First-principles data

## Al₅FeHf (space group P4/mmm, No. 123), 5 GPa
r2SCAN results
theoretical energy band gap: 0.0 eV

## BaP₂O₆ (space group C2/c, No. 15), in the BaAs₂O₆ lattice
PBEsol results
harmonic average of the effective mass of holes over crystal directions: 2.741 mₑ

## Cu₄U₂Sb₅ (space group I4/mmm, No. 139)
PBEsol results
theoretical energy band gap: 0.0 eV

## CdCuLaAs₂ (space group P3m1, No. 156)
r2SCAN results
a: 4.292 Å
unit cell dimension c: 7.297 Å
calculated density: 6.631 g cm⁻³
average nearest-neighbor distance ⟨dNN⟩: 2.681 Å

## CI₃F₃Si (space group C2/m, No. 12)
DD-RSH-CAM results
theoretical minimum direct band gap: 6.010 eV

## CmPd3 (space group Pm-3m), +1.5% uniaxial strain along [110]
PBEsol results
cell volume per atom: 17 Å³ per atom

## CdCs₂F₄ (space group I4/mmm, No. 139)
HSE06 results
arithmetic mean of the Voigt and Reuss shear moduli: 14.23 GPa
Young's modulus E in the Hill approximation: 37.40 GPa
C11: 63.35 GPa
C12: 19.20 GPa
C13: 20.97 GPa
C33: 53.56 GPa

## SnMg₂S₂Te (space group P3m1, No. 156)
SevenNet-0 (machine-learned potential) results
cell volume per atom: 23 Å³ per atom

## Ti₂ZrCr₂CP₄ (space group Imm2, No. 44)
r2SCAN results
enthalpy of formation: -0.7 eV/atom

## Ta2W3 (space group R-3m), -1.5% uniaxial strain along [0001]
r2SCAN-L results
average DOS within approximately ±0.2 eV of the Fermi level: 0.554 states/eV per atom
strain energy Es: 2.951 meV atom⁻¹
tension-positive uniaxial stress: -3.922 GPa

## Ga₂Ba₃O₆ (space group I4/mmm, No. 139), 5 GPa
SevenNet-l3i5+D3(BJ) (machine-learned potential) results
cell volume per atom: 15 Å³ per atom

## AlIn₃ScN₅ (space group Imm2, No. 44)
mTASK results
CBM effective mass: 0.18 mₑ

## WAs (space group P4/nmm, No. 129), in the WSi lattice
HSE06 results
average DOS within approximately ±0.2 eV of the Fermi level: 0.310 states/eV per atom
mean Fermi speed: 8.862 10⁵ m/s

## Mg3Co4Ga (space group P4/mmm)
MACE-MPA-0 (machine-learned potential) results
arithmetic mean of the Voigt and Reuss shear moduli: 42.85 GPa
Young's modulus E in the Hill approximation: 112.3 GPa
C11: 136.3 GPa
C12: 81.05 GPa
C13: 87.62 GPa
C33: 107.1 GPa

## Fe2Si (space group P-3m1), +1% biaxial strain in the (0001) plane
PBEsol results
a: 3.923 Å
unit cell dimension c: 4.749 Å
calculated density: 7.332 g cm⁻³
average nearest-neighbor distance ⟨dNN⟩: 2.366 Å
minimum first-shell coordination distance d_min of Fe: 2.361 Å
longest Fe bond length in the first coordination shell: 2.421 Å
experiment: unstrained Fe2Si (hexagonal, P-3m1): a = 4.05, c = 5.09 Å; unstrained Fe2Si (phase not stated): density = 7 g/cm³

## Ge₄SSe₆Te (space group P3m1, No. 156)
BEEF-vdW results
theoretical energy band gap: 0.0 eV

## ordered PbSe₀.₈Te₀.₂ (space group I4/m, No. 87)
r2SCAN results
C13: 12.23 GPa
C33: 119.2 GPa
C44: 15.74 GPa
Poisson's ratio (Voigt–Reuss–Hill average): 0.266
polycrystalline longitudinal elastic wave velocity vl: 3.262 km s⁻¹
speed of sound (shear waves, polycrystal): 1.843 km s⁻¹

## LiSb₃O₄Br₂ (space group Amm2, No. 38), (100) plane strained biaxially by +2%
PBEsol results
cell volume per atom: 18 Å³ per atom

## CuRh₅Os₂ (space group I4/mmm, No. 139)
PBEsol results
calculated density: 14.83 g cm⁻³
average nearest-neighbor distance ⟨dNN⟩: 2.664 Å
a: 5.348 Å
unit cell dimension c: 7.506 Å
average nearest-neighbor distance at the 12-coordinate Os site: 2.667 Å

## Ni2AgSn (space group Ama2), at 8 GPa
TM results
average DOS within approximately ±0.2 eV of the Fermi level: 0.601 states/eV per atom

## WMo5 (space group P-3m1)
HSE06 results
theoretical energy band gap: 0.0 eV

## C₁₆H₁₁N₃ (space group P-1, No. 2), 3 GPa
rVV10 results
cell volume per atom: 8 Å³ per atom
experiment: C16H11N3 (P-1) at ambient pressure: volume = 9.89 Å³/atom (293 K, diffraction)

## Fe6C3N2 (space group R-3m), at 4 GPa
MGGAC results
average DOS within approximately ±0.4 eV of the Fermi level: 0.757 states/eV per atom

## C6H16ClIN2Zn (space group C2/c), at 2 GPa
rVV10 results
remark: without LO-TO splitting
highest optical phonon frequency at Γ: 3097 cm⁻¹